How well do first-principles methods describe YbTi2Al20 (Fd-3m)?

### Volume
| source | value | notes |
|---|---|---|
| r²SCAN | 16.75 Å³/atom | calculated |
| experiment | 17.23 Å³/atom | 298 K, diffraction |